V2O5 (vanadium pentoxide) (space group P-1) / M06 / calculated lowest direct band-gap energy E_dir 4.470 eV; vs measured: V2O5 (Pmmn): smallest direct gap = 2.3 eV (powder, diffuse reflectance)
ZnCd5Se3Te3 (space group Pm) / HSE / E_f -0.6 eV per atom
FeIr4Al3 (space group P4/mmm) / WC / electronic density of states near the Fermi level (within about 0.2 eV) 0.687 states/eV per atom / spin polarisation near the Fermi level -73.85 % / highest spin moment of any atom 3.127 Bohr magnetons
Ga2BPAs2 (space group Imm2), +3% biaxial strain in the (001) plane, other dimensions held / TASK / hole effective mass (harmonic mean over directions) 0.184 m₀
Hg2Cd5S7 (space group I-4m2) / GGA-PBEsol / wavenumber of the lowest-lying optical phonon at the Brillouin zone centre (negative if imaginary) 24.22 1/cm
Ti3Mo13 (space group Amm2) / HSE / volume per atom 15 Å³ per atom
Fe2NiZnC (space group P4/mmm) / PET-OMat-S (machine-learned potential) (remark: without LO-TO splitting) / highest-frequency Γ mode without LO–TO splitting 666 1/cm
alpha-Bi2SeO5 (space group Aem2) / sX-LDA / calculated lowest direct band-gap energy E_dir 3.813 eV
K2Li2HfTe4 (space group C2/m) / GGA-PBEsol / calculated lowest direct band-gap energy E_dir 0.319 eV
CaPd2GeSi (space group P4/nmm) / HSE / volume per atom 18 Å³ per atom
SrPt2P2 (space group I4/mmm) / r²SCAN / volume per atom 18 Å³ per atom
ZrWSe4 (space group P2/m) / vdW-DF-cx (remark: doubtful: it includes the strain energy of another functional's geometry) / E_f -0.8 eV per atom
Co2PtPd (space group P4/mmm), spins alternating (100) planes / HSE / magnetization M 0.0 μB/atom
Co3Fe2Pt (space group P3m1) / r²SCAN / E_f 0.0 eV per atom
Ru (ruthenium), +1.12% shear strain between [1-100] and [0001] / r²SCAN / average nearest-neighbor distance 2.630 angstrom / shortest center-to-vertex distance in the Ru coordination polyhedron 2.630 angstrom / longest Ru–neighbour distance in the first coordination sphere 2.709 angstrom
SiS (silicon monosulfide) (space group Cmc21), +1.5% uniaxial strain along [100] / r²SCAN+D3(BJ) / volume per atom 22 Å³ per atom